DFT results

SrLaFeTiO6 [F-43m] (+0.75% uniaxial strain parallel to [111]) was studied in DFT-PBEsol, where its unit-cell edge length a equals 7.647 Å, its calculated density equals 6.331 g/cm3, its ⟨dNN⟩ equals 2.054 Å, its smallest first-neighbour distance of strontium equals 2.695 Å, its longest Sr bond length in the first coordination shell equals 2.715 Å and its average Poisson strain equals -0.209 %.
AgCuO4 [Amm2] was studied in DFT-PBEsol, where its unit-cell edge length a equals 4.293 Å, its unit cell dimension b equals 2.941 Å, its lattice parameter c equals 9.926 Å, its calculated density equals 6.238 g/cm3 and its ⟨dNN⟩ equals 1.958 Å.
Within DFT-PBE, Ta2Si3C5 [P3m1] (+1.5% uniaxial strain parallel to [0001]) is found to have a unit-cell edge length a of 3.187 Å, a lattice parameter c of 13.77 Å, a calculated density of 6.942 g/cm3, a ⟨dNN⟩ of 1.968 Å, a smallest first-neighbour distance of tantalum of 2.044 Å and a longest Ta bond length in the first coordination shell of 2.191 Å.
rhombohedral BaTiO3 (+1% equibiaxial strain in (0001)) was studied in DFT-PBE, where its unit-cell edge length a equals 5.806 Å, its lattice parameter c equals 7.081 Å, its calculated density equals 5.620 g/cm3, its ⟨dNN⟩ equals 2.056 Å, its smallest first-neighbour distance of oxygen equals 1.869 Å and its longest O bond length in the first coordination shell equals 1.869 Å. When unstrained BaTiO3 (P4mm) is measured, the density is 5.9 g/cm³ (single crystal, given as specific gravity). When unstrained BaTiO3 (R3m) is measured, a = 5.655, c = 6.955 Å (diffraction).
Within DFT-PBE, HfTiSi2O8 [I-4m2] (-2.4% equibiaxial strain in (001)) is found to have a unit-cell edge length a of 6.344 Å, a lattice parameter c of 6.079 Å, a calculated density of 5.573 g/cm3, a ⟨dNN⟩ of 1.694 Å, a smallest first-neighbour distance of hafnium of 2.036 Å and a longest Hf bond length in the first coordination shell of 2.300 Å.
Within DFT-PBEsol, Lu3InN4 [C2/m] (C2/m order with 42% unlike pairs) is found to have a unit-cell edge length a of 10.97 Å, a unit cell dimension b of 3.334 Å, a lattice parameter c of 5.756 Å, a calculated density of 11.13 g/cm3 and a ⟨dNN⟩ of 2.334 Å.
Within DFT (LDA), sinoite (Si2N2O) (+2% uniaxial strain parallel to [100]) is found to have a unit-cell edge length a of 9.065 Å, a unit cell dimension b of 5.459 Å, a lattice parameter c of 4.831 Å, a calculated density of 2.783 g/cm3, a ⟨dNN⟩ of 1.669 Å and a smallest first-neighbour distance of silicon of 1.635 Å. Experiment gives Si2N2O (Cmc21) a = 8.872, b = 5.492, c = 4.849 Å (diffraction, on the paper's own axes). Experiment gives unstrained Si2N2O (sinoite, Cmc21) a density of 2.84 g/cm³ (calculated from X-ray cell).
Cr3Ga [Pm-3n] was studied in DFT-PBEsol, where its unit-cell edge length a equals 4.535 Å, its calculated density equals 8.037 g/cm3 and its ⟨dNN⟩ equals 2.334 Å. In the lab, Cr3Ga (Pm-3n) shows a = 4.645 Å (Cr3Si type).
Within PBE+U, Ca5V5O14 [P1] is found to have a unit-cell edge length a of 5.542 Å, a unit cell dimension b of 5.560 Å and a lattice parameter c of 11.54 Å.
Ta2WC3 [C2/m] (-2.4% uniaxial strain parallel to [010]) was studied in DFT-PBEsol, where its unit-cell edge length a equals 13.61 Å, its unit cell dimension b equals 3.045 Å, its lattice parameter c equals 6.295 Å, its calculated density equals 15.21 g/cm3, its ⟨dNN⟩ equals 2.185 Å and its smallest first-neighbour distance of tantalum equals 2.189 Å.
Within DFT-PBEsol, La2ScAlO6 [I4/m] is found to have a unit-cell edge length a of 5.494 Å, a lattice parameter c of 7.852 Å, a calculated density of 6.246 g/cm3, a ⟨dNN⟩ of 2.030 Å, a smallest first-neighbour distance of scandium of 2.042 Å and a longest Sc bond length in the first coordination shell of 2.070 Å.
Within DFT-PBE, NbIr2 [P6422] (at 4.5 GPa) is found to have a unit-cell edge length a of 4.865 Å, a lattice parameter c of 6.856 Å, a calculated density of 16.92 g/cm3, a ⟨dNN⟩ of 2.678 Å and an average distance from the Ir site to its 10 nearest neighbors of 2.759 Å.